First-principles data

antifluorite Mg$_{2}$Ge (Fm-3m); MS2; volume: 21.5 Å³/atom
RuPd (P-3m1), superlattice period 3 + 3; GGA-PBE; volume: 14.5 Å³/atom
NaCuIn$_{2}$I$_{8}$ (P3m1), superlattice period 2 + 2; PBE+D3(BJ); volume: 33.2 Å³/atom
ordered Ta$_{0.5}$Nb$_{0.5}$C (P-3m1); SevenNet-0 (machine-learned potential); volume: 11.3 Å³/atom
SrO$_{2}$ (I4/mmm); GGA-PBE; volume: 14.4 Å³/atom; vs expt.: volume = 13.76 Å³/atom (diffraction)
Cs$_{2}$SnBr$_{3}$Cl$_{3}$ (R3m), superlattice period 1 + 1; r²SCAN; volume: 34.5 Å³/atom
ordered MnSb$_{0.5}$As$_{0.5}$ (P-3m1), superlattice period 2 + 2; MACE-MPA-0 (machine-learned potential); volume: 18.1 Å³/atom
MgGeP$_{2}$ (I-42d); r²SCAN; volume: 22.0 Å³/atom
PtPdSi2 (Pmc21); GGA-PBE; volume: 15.3 Å³/atom
Pb$_{2}$CGe (R3m); GGA-PBEsol; volume: 24.6 Å³/atom
Li$_{4}$Cu$_{2}$GeSb (P-4m2), superlattice period 1 + 1; GGA-PBE; volume: 14.6 Å³/atom
ordered RbLiSe$_{0.5}$S$_{0.5}$ (Pmm2), superlattice period 3 + 3; r²SCAN; volume: 25.0 Å³/atom
cesium hexabromotungstate(IV) (#225); r²SCAN; volume: 34.7 Å³/atom; vs expt.: volume = 34.34 Å³/atom (diffraction)
TiAu (P-6m2), superlattice period 3 + 3; GGA-PBE; volume: 17.7 Å³/atom; vs expt.: TiAu (Pm-3m): volume = 17.23 Å³/atom (diffraction)
Ta2NbCrP4 (Pmn21), 2 + 2 superlattice; PET-OMat-S (machine-learned potential); volume: 15.2 Å³/atom
MnFe6Co (Amm2); MEAM (force field); volume: 11.7 Å³/atom
ordered In$_{0.25}$Ga$_{0.25}$Al$_{0.5}$As$_{0.25}$P$_{0.5}$Sb$_{0.25}$ (Pm), superlattice period 1 + 1; PET-MAD-S 1.6 (machine-learned potential); volume: 24.4 Å³/atom
SiGeS4 (Pccm), 1 + 1 superlattice; LDA; volume: 23.1 Å³/atom
ordered YTa$_{0.5}$Nb$_{0.5}$O$_{4}$ (P-1), superlattice period 2 + 2; MACE-MPA-0 (machine-learned potential); volume: 12.7 Å³/atom
ordered CsSnI$_{0.5}$Br$_{0.5}$Cl$_{2}$ (P4/mmm), superlattice period 2 + 2; PET-MAD-S 1.6 (machine-learned potential); volume: 37.8 Å³/atom
Sr2SeS (P4/mmm), 1 + 1 superlattice; r2SCAN+D3(BJ); volume: 28.8 Å³/atom
ordered SnPbSSe$_{0.5}$Te$_{0.5}$ (Pm), superlattice period 2 + 2; GGA-PBEsol; volume: 28.3 Å³/atom
NiRuSi$_{4}$ (P4/mmm), superlattice period 1 + 1; GGA-PBE; volume: 14.5 Å³/atom
ordered AgGaSe$_{0.5}$S$_{0.5}$Te (P3m1), superlattice period 2 + 2; PET-OMat-S (machine-learned potential); volume: 22.7 Å³/atom
Ti$_{4}$Si$_{2}$PbGe (Pmmm), superlattice period 2 + 2; LDA (remark: doubtful: the cells may differ in a second way, such as a distortion that only some of them made, so their differences needn't come from the stated change); volume: 16.0 Å³/atom
CuAu-ordered GaSb$_{0.5}$As$_{0.5}$, superlattice period 1 + 1; revPBE; volume: 27.5 Å³/atom
ordered Sn$_{0.25}$Si$_{0.5}$Ge$_{0.25}$O$_{2}$ (P-4m2), superlattice period 2 + 2; LDA; volume: 20.5 Å³/atom
ordered NiPdSi$_{0.5}$Ge$_{1.5}$ (Pm), superlattice period 2 + 2; PET-OMat-S (machine-learned potential); volume: 14.8 Å³/atom
ordered Ta$_{0.5}$Nb$_{0.5}$N (P-6m2); GGA-PBEsol; volume: 10.7 Å³/atom
Hf$_{3}$CN (R32); MACE-MPA-0 (machine-learned potential); volume: 14.4 Å³/atom
B$_{4}$N$_{2}$AsP (R3m), superlattice period 2 + 2; GGA-PBE; volume: 9.4 Å³/atom
CsLuSeS (P2/m), superlattice period 1 + 1; r²SCAN; volume: 29.7 Å³/atom